DFT results

GGA-PBEsol gives triclinic Cr5NiS8 [No. 2] (remark: not the ground state) a lattice constant a of 6.196 Å, a lattice constant b of 6.317 Å, a lattice constant c of 6.724 Å, a density of 4.612 g/cm³, a mean distance to the nearest neighbour of 2.319 Å and a shortest distance between two atoms of 2.293 Å.
HSE06 hybrid DFT predicts that tetragonal CuInSnTe4 [No. 82] has a lattice constant a of 6.135 Å, a lattice constant c of 12.35 Å, a density of 5.768 g/cm³, a mean distance to the nearest neighbour of 2.678 Å and a mean distance from Te to its 3 nearest neighbours of 2.740 Å.
r2SCAN meta-GGA gives orthorhombic Co6Ni3Cu [No. 38] a lattice constant a of 4.032 Å, a lattice constant b of 12.32 Å and a lattice constant c of 4.318 Å.
r2SCAN meta-GGA gives hexagonal ScV2B6 [No. 191] a lattice constant a of 5.239 Å and a lattice constant c of 3.182 Å.
r2SCAN meta-GGA predicts that orthorhombic Sc6ZnAl5 [No. 65] has a lattice constant a of 4.752 Å, a lattice constant b of 14.26 Å and a lattice constant c of 6.753 Å.
GGA-PBEsol gives rhombohedral La3Ir2 [No. 148] a lattice constant a of 8.813 Å and a lattice constant c of 17.08 Å.
r2SCAN meta-GGA gives In4AlN2As3 [P1] a lattice constant a of 3.925 Å, a lattice constant b of 3.926 Å and a lattice constant c of 16.42 Å.
r2SCAN meta-GGA gives monoclinic Cu2ZnSiSTe3 [No. 8] a lattice constant a of 8.149 Å, a lattice constant b of 8.242 Å and a lattice constant c of 7.005 Å.
r2SCAN meta-GGA gives Si substituting for Ga in CaMg5Ga2 [Immm] (1 in 6) (remark: doubtful: the k-mesh, or the interpolation on it, may be too coarse) a lattice constant a of 4.311 Å, a lattice constant b of 8.235 Å and a lattice constant c of 10.30 Å.
r2SCAN meta-GGA gives trigonal Sr3Fe2SnO9 [No. 164] a lattice constant a of 5.530 Å, a lattice constant c of 6.779 Å, a density of 5.895 g/cm³, a mean distance to the nearest neighbour of 2.085 Å and a mean distance from Sr to its 12 nearest neighbours of 2.766 Å.
r2SCAN meta-GGA predicts that Co substituting for Pt (Co_Pt) (12-fold site) in tetragonal CaPt7Bi2P2 [No. 139] (1 in every 14 substituted) has a lattice constant a of 3.985 Å, a lattice constant c of 29.28 Å, a mean distance from the doped site to its 12 nearest neighbours of 2.890 Å and a change in volume per atom of -0.354 %.
r2SCAN meta-GGA gives rhombohedral IrCo [No. 160] (remark: not the ground state) a lattice constant a of 2.655 Å and a lattice constant c of 50.49 Å.
r2SCAN+rVV10 predicts that trigonal Pb2GeBr6 [No. 162] has a lattice constant a of 7.370 Å, a lattice constant c of 6.366 Å, a density of 5.359 g/cm³, a mean distance to the nearest neighbour of 2.878 Å and a mean spacing of the layers of 6.366 Å.
GGA-PBEsol predicts that PrVO3 [Pm-3m] has a lattice constant a of 3.804 Å, a density of 7.234 g/cm³, a mean distance to the nearest neighbour of 2.060 Å and a mean distance from V to its 6 nearest neighbours of 1.902 Å. Measurements on it find a = 3.89 Å (diffraction). Measurements on PrVO3 (perovskite, Pnma) find a density of 6.759 g/cm³ (from unit-cell volume).
r2SCAN meta-GGA gives trigonal CaMnF6 [No. 149] a lattice constant a of 5.074 Å and a lattice constant c of 4.845 Å.
r2SCAN meta-GGA gives ThCr2Si2-type LaCo2Si2 a lattice constant a of 3.942 Å and a lattice constant c of 10.29 Å. Experiment gives it a = 4.018, c = 10.08 Å (diffraction).
r2SCAN meta-GGA gives hexagonal La3RhAl3Ge2 [No. 189] a lattice constant a of 7.298 Å, a lattice constant c of 4.403 Å, a density of 6.098 g/cm³, a mean distance to the nearest neighbour of 2.859 Å and a shortest distance between two atoms of 2.718 Å.
r2SCAN meta-GGA gives Ti2Pt3Ni3 [Pmmm] a lattice constant a of 3.716 Å, a lattice constant b of 3.799 Å, a lattice constant c of 7.558 Å, a density of 13.34 g/cm³, a mean distance to the nearest neighbour of 2.616 Å and a mean distance from Ti to its 12 nearest neighbours of 2.662 Å.
r2SCAN meta-GGA predicts that monoclinic InAl2P3 [No. 9] has a lattice constant a of 6.870 Å, a lattice constant b of 11.92 Å and a lattice constant c of 6.865 Å.
r2SCAN meta-GGA gives Ga substituting for Sn (Ga_Sn) (site 1 of 2) in monoclinic Sn2GeSi11 [No. 8] (1 in every 6 substituted) a lattice constant a of 6.826 Å, a lattice constant b of 3.941 Å, a lattice constant c of 22.91 Å, a mean distance from the doped site to its 4 nearest neighbours of 2.375 Å and a change in volume per atom of -1.352 %.
r2SCAN meta-GGA predicts that As substituting for Si (As_Si) in C40 WSi2 (dopant: As, 5.56%) has a lattice constant a of 4.594 Å, a lattice constant c of 6.648 Å, a mean distance from the doped site to its 10 nearest neighbours of 2.660 Å and a change in volume per atom of 1.196 %.
r2SCAN meta-GGA predicts that Co2Ge3 [C2/c] has a lattice constant a of 10.65 Å, a lattice constant b of 5.032 Å, a lattice constant c of 6.581 Å, a density of 7.613 g/cm³, a mean distance to the nearest neighbour of 2.290 Å and a β of the conventional cell of 123.8 °.
r2SCAN meta-GGA gives N substituting for O (site 5 of 7) in Mg4Zn3O7 [R3m] (4.76% N) a lattice constant a of 2.997 Å, a lattice constant c of 51.42 Å, a mean distance from the doped site to its 6 nearest neighbours of 2.127 Å and a change in volume per atom of 0.403 %.
r2SCAN meta-GGA gives P substituting for N (site 1 of 2) in IrN2 [P21/c] (1 in 32) a lattice constant a of 4.865 Å, a lattice constant b of 4.933 Å, a lattice constant c of 4.910 Å, a mean distance from the doped site to its nearest neighbour of 1.625 Å and a change in volume per atom of 1.993 %.